Calculated properties

crystal	space group	system	theory	remark	result	experiment
TiSi2-type RuAl₂	-	Al-site Bi, site fraction 1/16	HSE06	-	calculated maximum bandgap in the neighbourhood of the Fermi energy 0.519 eV; calculated HOMO-LUMO energy gap ΔEHL 0.000 eV	undoped RuAl2 (Fddd): band gap = 0.3 eV (polycrystal, 95% dense, Arrhenius fit of resistivity above 500 K)
GaAl₅P₆	R3	Al-site Ni (site 2 of 3), site fraction 1/20	HSE06	-	calculated maximum bandgap in the neighbourhood of the Fermi energy 1.173 eV; calculated HOMO-LUMO energy gap ΔEHL 0.939 eV; total magnetization of the cell 3 μB; largest on-site spin moment 1.483 μB	-
CdHg5Te6	P1	Zn substituting for Hg (site 3 of 5), 1 in 10	r2SCANh	-	calculated maximum bandgap in the neighbourhood of the Fermi energy 0.368 eV; calculated HOMO-LUMO energy gap ΔEHL 0.368 eV	-
CdHg₂S₃	Cc	S-site P (site 3 of 3), site fraction 1/18	r2SCAN	-	calculated maximum bandgap in the neighbourhood of the Fermi energy 0.327 eV; calculated HOMO-LUMO energy gap ΔEHL 0.000 eV	-
LiTl₂FeF₆	Fm3̄m	neutral F-site vacancy, 40 atoms per supercell	PBEsol	-	calculated maximum bandgap in the neighbourhood of the Fermi energy 1.354 eV; calculated HOMO-LUMO energy gap ΔEHL 0.000 eV	-
MgCd₂Zn₃Se₆	P3m1	neutral Cd-site vacancy (site 2 of 2), 36 atoms per supercell	PBEsol	doubtful: the moment doesn't fit the electron count, so bands are partly filled on this k-mesh	calculated maximum bandgap in the neighbourhood of the Fermi energy 0.757 eV; calculated HOMO-LUMO energy gap ΔEHL 0.000 eV	-
K₃HWOS₄	Pmn2₁	S-site P (site 2 of 3), site fraction 1/16	PBE0	-	calculated maximum bandgap in the neighbourhood of the Fermi energy 2.341 eV; calculated HOMO-LUMO energy gap ΔEHL 2.341 eV; total magnetization of the cell 1 μB; largest on-site spin moment 0.114 μB	-
Bi₂SSeCl₂	P3m1	-	r2SCAN0	-	calculated maximum bandgap in the neighbourhood of the Fermi energy 2.933 eV; calculated HOMO-LUMO energy gap ΔEHL 2.933 eV	-
Mg3Sn2ZnO6	Pm	neutral O vacancy (next to 4 Mg), 24-atom cell	GW (G0W0@PBE)	-	calculated maximum bandgap in the neighbourhood of the Fermi energy 1.714 eV; calculated HOMO-LUMO energy gap ΔEHL 1.714 eV	-
Ga₂GeO₅	Pnnm	Ge-site Ta, site fraction 1/4	PBEsol	-	calculated maximum bandgap in the neighbourhood of the Fermi energy 2.420 eV; calculated HOMO-LUMO energy gap ΔEHL 0.000 eV	-
ordered In₀.₇₅Ga₀.₂₅P₀.₅As₀.₅	R3m	As-site Sb (site 3 of 4), site fraction 1/12	r2SCANh	-	calculated maximum bandgap in the neighbourhood of the Fermi energy 0.563 eV; calculated HOMO-LUMO energy gap ΔEHL 0.563 eV	-
YSc6GaN8	Pmm2	-	r2SCAN+D3(BJ)	-	calculated maximum bandgap in the neighbourhood of the Fermi energy 0.563 eV; calculated HOMO-LUMO energy gap ΔEHL 0.563 eV	-
Te₄O₉	R3̄	-	HLE17	-	calculated maximum bandgap in the neighbourhood of the Fermi energy 2.625 eV; calculated HOMO-LUMO energy gap ΔEHL 2.625 eV	-
ZnAl2Se3Te	P1	neutral Te vacancy, 35-atom cell	HSE06	-	calculated maximum bandgap in the neighbourhood of the Fermi energy 2.771 eV; calculated HOMO-LUMO energy gap ΔEHL 2.771 eV	-
MgCdZn4S6	R3	-	HSE06	-	calculated maximum bandgap in the neighbourhood of the Fermi energy 3.271 eV; calculated HOMO-LUMO energy gap ΔEHL 3.271 eV	-
ordered ZnSe₀.₄Te₀.₆	Imm2	neutral Te-on-Se antisite, 30 atoms per supercell	HSE12+SOC	-	calculated maximum bandgap in the neighbourhood of the Fermi energy 2.107 eV; calculated HOMO-LUMO energy gap ΔEHL 2.107 eV	-
InGa3Al3N7	R3m	neutral Al vacancy (site 1 of 3), 42-atom cell	PBEsol	doubtful: the moment doesn't fit the electron count, so bands are partly filled on this k-mesh	calculated maximum bandgap in the neighbourhood of the Fermi energy 0.743 eV; calculated HOMO-LUMO energy gap ΔEHL 0.000 eV	-
ordered Mg₀.₁₂₅Zn₀.₈₇₅O	I4̄2m	-	HSE06	-	calculated maximum bandgap in the neighbourhood of the Fermi energy 2.698 eV; calculated HOMO-LUMO energy gap ΔEHL 2.698 eV	-
ordered Hg₀.₃₇₅Zn₀.₆₂₅S₀.₁₂₅Se₀.₈₇₅	Pm	neutral Zn-site vacancy (site 4 of 5), 32 atoms per supercell	HSE06	-	calculated maximum bandgap in the neighbourhood of the Fermi energy 1.214 eV; calculated HOMO-LUMO energy gap ΔEHL 0.000 eV	-
cubic ZnSe	-	Zn-site Zr, site fraction 1/16	N12-SX	-	calculated maximum bandgap in the neighbourhood of the Fermi energy 2.281 eV; calculated HOMO-LUMO energy gap ΔEHL 0.156 eV; total magnetization of the cell 1.998 μB; largest on-site spin moment 1.173 μB	undoped ZnSe (F-43m): band gap = 2.7 eV (bulk)
ordered Cd₀.₂₅Zn₀.₇₅S₀.₇₅Se₀.₂₅	Pmm2	Se-site Te, site fraction 1/4	r2SCAN	-	calculated maximum bandgap in the neighbourhood of the Fermi energy 1.723 eV; calculated HOMO-LUMO energy gap ΔEHL 1.723 eV	-
CdAt₂	-	neutral Cd-site vacancy in a sheet, 36 atoms per supercell	r2SCAN	-	calculated maximum bandgap in the neighbourhood of the Fermi energy 2.255 eV; calculated HOMO-LUMO energy gap ΔEHL 0.000 eV	-
Mg2Hg4Se3Te3	P1	neutral Hg vacancy (site 3 of 4), 36-atom cell	r2SCAN	-	calculated maximum bandgap in the neighbourhood of the Fermi energy 0.409 eV; calculated HOMO-LUMO energy gap ΔEHL 0.000 eV	-
SrH₄O₂I₂	C2/m	I-site Br, site fraction 1/6	HSE06	-	calculated maximum bandgap in the neighbourhood of the Fermi energy 5.261 eV; calculated HOMO-LUMO energy gap ΔEHL 5.261 eV	-